First-principles data

Compound & Symmetry & Case & Method & Calculated energy band gap [eV] & experiment \\
\hline
cubic CoSe2 & Pa-3 & - & vdW-DF-cx & 0.0 & band gap 0 eV (a metal, no gap) \\
Na$_{21}$CaZr$_{12}$O$_{35}$(NO$_2$) & Cm & start: r²SCAN & GW (G0W0@r²SCAN) & 5.5 & - \\
CsRaAs & F$\bar{4}$3m & - & HSE06 & 0.9 & - \\
Mg$_2$TiNbO$_5$N & Pbca & - & HSE06 & 3.6 & - \\
Al$_6$TaV$_3$O$_{16}$ & P$\bar{1}$ & - & HSE06 & 2.9 & - \\
Mn$_2$SiTe$_4$ & P$\bar{4}$m2 & - & r²SCAN+rVV10 & 0.5 & - \\
C$_2$N$_4$Cl$_2$ & P2$_1$/c & - & HSE06+D3 & 3.0 & - \\
AgScMoO$_5$ & Cmce & - & r2SCAN & 2.1 & - \\
VCr$_2$Cu & P4/nmm & - & r2SCAN & 0.0 & - \\
InReO$_4$ & I4$_1$md & - & r2SCAN & 0.0 & - \\
Sc$_4$Ti$_2$CO$_3$N$_2$ & P$\bar{3}$m1 & - & r2SCAN & 0.0 & - \\
TaNb2O8 & C2/m & - & HSE06 & 3.8 & - \\